LaZnSbN (R3m) | HSEsol+SOC | volume: 22 Å³ per atom
CeCoSiGe2 (I4mm) | HSE06 | volume: 17 Å³ per atom
beta-silicon nitride, P = 6 GPa | PBEsol | volume: 10 Å³ per atom; vs measured: Si3N4 (P63/m) at ambient pressure: volume = 10.40 Å³/atom (295 K, diffraction)
Cs2TlIrCl6 (cesium thallium iridium chloride) (Fm-3m) | vdW-DF3-opt2 | volume: 30 Å³ per atom
tetragonal strontium titanate, [100] axis strained uniaxially by +2% | PBEsol | volume: 12 Å³ per atom; vs measured: unstrained SrTiO3 (I4/mcm): volume = 11.84 Å³/atom (diffraction)
AlB4N5 (I-4) | GFN1-xTB (tight binding) | volume: 7 Å³ per atom
intermetallic Ca3MgCu2 (P4/mmm) | LDA | volume: 23 Å³ per atom
Pb2SnMgSe4 (lead tin magnesium selenide) (Pm) | PBEsol | volume: 30 Å³ per atom
tungsten ditelluride (WTe2) (R3m) | rVV10 | volume: 27 Å³ per atom
intermetallic Zr2ZnAl (Pmmm) | SCAN | volume: 19 Å³ per atom
TiSe (P-6m2) | HSE06 | volume: 17 Å³ per atom; vs measured: TiSe (P63/mmc): volume = 17.06 Å³/atom (diffraction)
intermetallic MgTiCuZn (F-43m), P = 5 GPa | HSE06 | volume: 15 Å³ per atom
intermetallic Sr2Ag6AlGa3 (P-6m2) | vdW-DF-cx | volume: 21 Å³ per atom
ZrWS2Te2 (P3m1), P = 2 GPa | LDA | volume: 21 Å³ per atom
monoclinic copper germanium sulfide, (001) in-plane biaxial strain of +0.75% | HSE06 | volume: 19 Å³ per atom
In4AlP4Bi (Imm2) | optB86b-vdW | volume: 27 Å³ per atom
MoSi2-type Ti2Zn | SOGGA | volume: 16 Å³ per atom
Al6Si5 (aluminum silicide) (R-3c), (0001) in-plane biaxial strain of -1.6% | r2SCAN+D3(BJ)-ATM | volume: 19 Å³ per atom
Ba2Sr2InGa3Al4 (I4mm) | PBEsol | volume: 26 Å³ per atom
ordered AlAs0.25Sb0.75 (Pmm2) | LDA | volume: 27 Å³ per atom
intermetallic BaAg2Sn2 (I4/mmm) | PBEsol+D3(BJ) | volume: 25 Å³ per atom; vs measured: volume = 26.26 Å³/atom (diffraction)
BiSbAs2 (R3m), [1-100] axis strained uniaxially by -0.5% | rVV10 | volume: 30 Å³ per atom
TiSi4C5 (I-4), (001) in-plane biaxial strain of +3.6% | PET-MAD-S 1.6 (machine-learned potential) | volume: 11 Å³ per atom
iridium monosilicide (IrSi) (P4/nmm) | MS1 | volume: 14 Å³ per atom; vs measured: IrSi (Pnma): volume = 13.99 Å³/atom (diffraction)